Simulation summary

Crystal; Space group; System; Functional; Remark; Result; experiment
GaTe; -; ultrathin sheet, ΔL/L_0 = +6% along the in-plane direction orthogonal to a shortest lattice vector, other dimensions clamped; r2SCAN meta-GGA; doubtful; electron effective mass m* 0.28 m₀; -
FePO3; R3m, #160; (0001)-plane biaxial strain: -1%; GGA-PBEsol; -; cell volume per atom 12.4 Å³ per atom; -
Zn2SSe; Cm, #8; -; GGA-PBEsol; -; calculated band gap E_g 1.56 eV; -
Ge2BiSbTe5; R3m, #160; -; optB88-vdW; -; calculated smallest valence-to-conduction band gap at the same k-point 0.317 eV; -
SnCdO3; R32, #155; (0001)-plane biaxial strain: +3%; MACE-MPA-0 (machine-learned potential); -; "E_strained − E_unstrained 20.01 meV per atom; half-trace of the in-plane stress tensor (compression negative) 7.879 GPa"; -
SnO; P63mc, #186; -; HSE06 hybrid DFT; -; calculated smallest valence-to-conduction band gap at the same k-point 2.024 eV; SnO (P4/nmm): smallest direct gap = 2.27 eV
Cu3Fe; P4/mmm, #123; (001)-plane biaxial strain: +1.2%; PET-OMat-S (machine-learned potential); doubtful; "E_strained − E_unstrained 0.838 meV per atom; half-trace of the in-plane stress tensor (compression negative) 0.863 GPa"; -
CoSe; Fm-3m, #225; at 3 gigapascals; r2SCAN+rVV10; doubtful: it includes the strain energy of another functional's geometry; enthalpy with the P63/mmc phase taken as zero 212.9 meV per atom; -
PtP2; Pa-3, #205; in the unit cell of PtAs2; GGA-PBEsol; -; "VRH Poisson's ratio 0.107; isotropic aggregate V_P 5.062 km/s; polycrystalline shear wave velocity 3.358 km/s; Debye temperature derived from elastic moduli 418.5 K"; -
NiCo2Fe; C2/m, #12; [010] axis strained uniaxially by -1.5%; GGA-PBE; -; cell volume per atom 11.1 Å³ per atom; -
IrW3Ti4Si8; Pm, #6; uniaxially strained by +3% along [010], zero transverse strain; r2SCAN meta-GGA; -; "density of electronic states g(E) within roughly 0.4 eV on either side of the Fermi level 0.584 states/eV per atom; E_strained − E_unstrained 9.323 meV per atom; σ_uniaxial (tensile > 0) 6.948 GPa"; -
Cu; Fm-3m, #225; -; GGA-PBEsol; -; cell volume per atom 11.5 Å³ per atom; volume = 11.58 Å³/atom (diffraction)